DFT results

C4H10Se in P2_1, #4 (at a pressure of 1 GPa) was studied in r2SCAN+D3(BJ), where its volume equals 8.5 Å³/atom.
Within PBEsol, Ca4Ti3O10 in I4/mmm, #139 is found to have a volume of 11.7 Å³/atom.
Ag5Sn2 in P-1, #2 (biaxially strained by -0.8% in the (010) plane) was studied in r2SCAN, where its lattice constant a equals 5.088 Å, its lattice constant b equals 5.190 Å, its lattice constant c equals 5.391 Å, its density equals 9.536 g/cm³, its mean distance to the nearest neighbour equals 2.892 Å and its shortest distance from Ag to its first shell of neighbours equals 2.846 Å.
CuAl2-type AgIn2 ([001] axis strained uniaxially by -0.75%) was studied in LDA, where its density of states within about 0.2 eV of the Fermi level equals 0.384 states/eV per atom.
Ti2CoRuSi2 in R3m, #160 was studied in LDA, where its density of states within about 0.2 eV of the Fermi level equals 0.712 states/eV per atom.
Within PET-OMat-S (machine-learned potential), 1T-PdSe2 ([1-100] axis strained uniaxially by +2%) is found to have a volume of 20.9 Å³/atom. In the lab, unstrained PdSe2 (Pbca) shows a volume of 21.20 Å³/atom (diffraction).
Within HSE06, Ag2B2S2TeSe in C2, #5 is found to have a computed smallest direct gap of 2.290 eV.
Within r2SCAN, AuAgSn4 in Imma, #74 is found to have a density of states within about 0.4 eV of the Fermi level of 0.407 states/eV per atom.
Within r2SCAN+D3(BJ), In3GaTeSe3 in R3m is found to have a hole mass (harmonic mean over directions) of 0.200 m_e.
Within PBEsol, Al2Ga2N2PAs in Pm, #6 is found to have a density of states within about 0.4 eV of the Fermi level of 0.096 states/eV per atom and an energy relative to the Cm order of -0.136 meV/atom.
Ta4MoRuC2N4 in Cm (+1.5% biaxial strain in the (001) plane) was studied in optPBE-vdW (remark: doubtful: the cells may differ in a second way, such as a distortion that only some of them made, so their differences needn't come from the stated change), where its volume equals 11.9 Å³/atom.
Within LDA, P2O2Te in I4/mmm, #139 (remark: doubtful: it includes the strain energy of another functional's geometry) is found to have a formation energy of -0.46 eV/atom.
Within PET-OMat-S (machine-learned potential), LaCoGa6 in P4/mmm is found to have a bulk modulus of 78 GPa.
Within r2SCAN, Mg3YLu2Rh2Au in Amm2, #38 is found to have a density of states within about 0.2 eV of the Fermi level of 0.528 states/eV per atom.
Cd4La3LuPd8 in R-3m, #166 was studied in PET-OMat-S (machine-learned potential), where its elastic constant C44 equals 24.55 GPa, its Poisson's ratio (Hill average) equals 0.338, its longitudinal speed of sound in a polycrystal equals 3.376 km/s, its transverse speed of sound in a polycrystal equals 1.670 km/s and its elastic Debye temperature equals 200.4 K.
VWTi2C4 in R-3m, #166 was studied in MACE-MPA-0 (machine-learned potential), where its elastic constant C44 equals 225.2 GPa, its Poisson's ratio (Hill average) equals 0.253, its longitudinal speed of sound in a polycrystal equals 8.414 km/s, its transverse speed of sound in a polycrystal equals 4.841 km/s and its elastic Debye temperature equals 747.0 K.
Within SOGGA, ZrGe in P6_3/mmc, #194 (starting model isostructural with NiAs) is found to have a volume of 20.6 Å³/atom.
Ni3In2Bi in P63/mmc was studied in LDA, where its density of states within about 0.4 eV of the Fermi level equals 0.542 states/eV per atom.
Within r2SCAN, ordered Si0.5Ge0.375Sn0.125 in Pmm2, #25 (biaxially strained by +1.5% in the (010) plane) is found to have a computed band gap of 0.54 eV.
Within SevenNet-0 (machine-learned potential), Cu4PbSiS4Se2 in Cm, #8 (biaxially strained by -1.2% in the (001) plane) is found to have a volume of 20.5 Å³/atom.
MgCu2TiTe4 in I-4, #82 was studied in MACE-MPA-0 (machine-learned potential), where its shear modulus (Hill average) equals 10.50 GPa, its Young's modulus (Hill average) equals 29.12 GPa, its elastic constant C11 equals 53.28 GPa, its elastic constant C12 equals 37.10 GPa, its elastic constant C13 equals 38.04 GPa and its elastic constant C33 equals 51.33 GPa.
Ag12CuAu in Cmmm, #65 ([100] axis strained uniaxially by +1%) was studied in GFN1-xTB (tight binding), where its energy relative to the unstrained cell equals 0.179 meV/atom and its uniaxial stress, positive in tension equals 0.432 GPa.
Within LDA, KTaO3 in Pm-3m (+2% biaxial strain in the (110) plane, other dimensions held) is found to have a computed band gap of 1.82 eV. As measured, unstrained KTaO3 (Pm-3m) has a band gap of 3.4 eV.
Fe2Co3Ge in C2/m, #12 was studied in PET-OMat-S (machine-learned potential), where its formation energy equals -0.06 eV/atom.